Computed values

With PBEsol, we obtain for the (110) surface of rock-salt TaC (Fm-3m) (9.4 Å film) a mean distance to the nearest neighbour of 2.160 Å, a distance between the film's outermost nuclei of 7.901 Å and a shortest distance between two atoms of 2.091 Å.
Calculations on YThP4 (Pmn21) with PBEsol yield an energy of formation of -1.06 eV/atom.
Calculations on In2NP (P3m1) with SCAN yield a computed band gap of 0.00 eV.
With rev-vdW-DF2, we obtain for a sheet of PbPTe$_3$ (R$\bar{3}$) (number of layers: 1) an ionization energy of 5.31 eV.
Calculations on sphalerite zinc telluride(110) (6.6 Å thin film) with LDA yield a surface energy of 0.51 J/m2. In the lab, it shows a surface energy of 0.56 J/m² ((110) face, fracture energy, fracture experiments).
Calculations on P$_{\mathrm{S}}$ in 2H-tin disulfide (P$\bar{3}$m1) (doped with 5.56% phosphorus and biaxially strained by -1.6% in the (0001) plane) with PBE0 (remark: doubtful) yield a computed widest gap near the Fermi level of 1.245 eV. In experiments on undoped SnS2 (2H polytype, hexagonal layered, P-3m1), the band gap is 2.48 eV (single crystal, 0 K, FTIR optical absorption).
Calculations on a (110) film of NiZn (about 8 Å thick, with Pt for the outermost Zn) with PBEsol yield a work function of 5.49 eV.
With PET-OMat-S (machine-learned potential), we obtain for CoPtNi (I4mm) an energy of formation of -0.05 eV/atom.
With r2SCAN+rVV10, we obtain for HfZr2CN2 (P-3m1) a density of states within about 0.4 eV of the Fermi level of 0.278 states/eV per atom.
Calculations on PbSnSSe(11$\bar{2}$0) (R3m) (8.5 Å thin film) with HSE06@PBE yield an electron affinity of 3.39 eV.
Calculations on In$_2$GaAsSb$_2$(11$\bar{2}$0) (P3m1) (9.0 Å thin film) with HSE06 yield an electron affinity of 3.75 eV.
Calculations on Ti$_2$WMoSi$_4$ (Pmm2) with LAK (remark: doubtful: it includes the strain energy of another functional's geometry) yield an energy of formation of -0.23 eV/atom.
With PET-MAD-S 1.6 (machine-learned potential), we obtain for Cd$_2$InGa$_3$S$_8$ (C2) a shear modulus (Hill average) of 19.50 GPa, a Young's modulus (Hill average) of 50.32 GPa, a highest zone-centre vibration of the computed cell of 378.7 cm⁻¹, an energy of mixing from CdIn2S4 and CdGa2S4 in the Ama2 structure of -14.24 meV/atom, a Poisson's ratio (Hill average) of 0.290 and a longitudinal speed of sound in a polycrystal of 4.059 km/s.
With PBEsol+D3(BJ), we obtain for Cs2HF (R-3m) a mean electron mass of 0.53 m_e.
With LDA, we obtain for half-Heusler TiNiSi(110) (5.9 Å thin film) a work function of 4.28 eV.
Calculations on Bi2S2Se (P2/m) with MACE-MPA-0+D3(BJ) (machine-learned potential) yield a bulk modulus of 38 GPa.
With PBE, we obtain for O$_{\mathrm{H}}$ in δ-titanium hydride (substitution level 1/16) a lattice constant a of 4.471 Å, a mean distance from the doped site to its 4 nearest neighbours of 1.951 Å and a change in volume per atom of 3.337 %.
Calculations on Mg$_2$Zn$_3$S$_3$Se$_2$(11$\bar{2}$0) (R3m) (5.9 Å thin film) with SevenNet-0 (machine-learned potential) yield a surface energy of 0.45 J/m2.
Calculations on NiCuAl$_2$(110) (P4/mmm) (10.2 Å thin film) with MACE-MPA-0 (machine-learned potential) yield a surface energy of 1.23 J/m2.
Calculations on MnP-type platinum monogermanide(001) (Pnma) (6.2 Å thin film) with PBE yield a mean distance to the nearest neighbour of 2.532 Å, a distance between the film's outermost nuclei of 5.217 Å and a shortest distance between two atoms of 2.505 Å.
Calculations on the (001) surface of CoNiAl2 (Cmcm) (6.1 Å film) with PBE yield a net moment of 0.00 μB/atom.
Calculations on the (110) surface of FeNi2Zn (Pmmm) (4.1 Å film) with PBEsol yield a surface energy of 1.85 J/m2.
With LDA, we obtain for the (110) surface of AlN (Fm-3m) (22.9 Å film) (remark: doubtful: it includes the strain energy of another functional's geometry) a surface energy of 3.80 J/m2.
With PBEsol, we obtain for Y$_5$In$_3$O$_{12}$ (P1) a mean electronic relative permittivity of 4.604 and a long-wavelength refractive index (mean over directions) of 2.146.